DFT results

In experiments on unstrained LiC (Immm), the highest zone-centre phonon is 1872 cm⁻¹ (powder, Raman at room temperature). LiC in #71 (+4.5% (001) biaxial strain, out-of-plane dimension fixed) was studied in PBE+D3(BJ) (remark: without LO-TO splitting), where its maximum zone-center phonon frequency (no LO-TO splitting) equals 1837 cm^-1.
Within PBE+D3(BJ), Mg₂CdZnO₄ in #156 (P3m1 ordering, 20% unlike pairs) is found to have a calculated band gap of 0.84 eV.
alpha-cristobalite SiO₂ (-1% axial strain in the [001] direction) was studied in non-SCC DFTB (tight binding), where its frequency of the lowest Γ-point optical mode (negative values denote imaginary frequencies) equals 42.14 cm^-1.
When In2O3 (R-3c) is measured, the highest zone-centre phonon is 590 cm⁻¹ (the highest Raman-active mode, of Eg symmetry, at room temperature, by Raman scattering, on a powder). Within DFT-PBEsol, rhombohedral In₂O₃ (applied [11̄00]–[0001] shear of +1.5%) (remark: without LO-TO splitting) is found to have a maximum zone-center phonon frequency (no LO-TO splitting) of 589 cm^-1.
Within SevenNet-l3i5 (machine-learned potential), Ba2ScTaO6 in P4/mmm (remark: without LO-TO splitting) is found to have a maximum zone-center phonon frequency (no LO-TO splitting) of 716 cm^-1.
ScInAlGaN₄ in #74 (-0.8% equibiaxial strain in (010)) was studied in DFT-PBEsol, where its strain energy equals 2.111 meV/atom and its average of the two in-plane principal stresses (tension taken as positive) equals -3.894 GPa.
RhAl₅ in #38 (-1.5% axial strain in the [010] direction) was studied in DFT-PBEsol, where its maximum first-shell bond length around aluminum equals 2.918 angstrom and its ⟨ε_⊥⟩ equals 0.401 %.
Within PET-MAD-S 1.6 (machine-learned potential), cubic perovskite BaMoO₃ in #221 (external pressure of 15 GPa) is found to have a volume per atom of 12.2 Å^3/atom.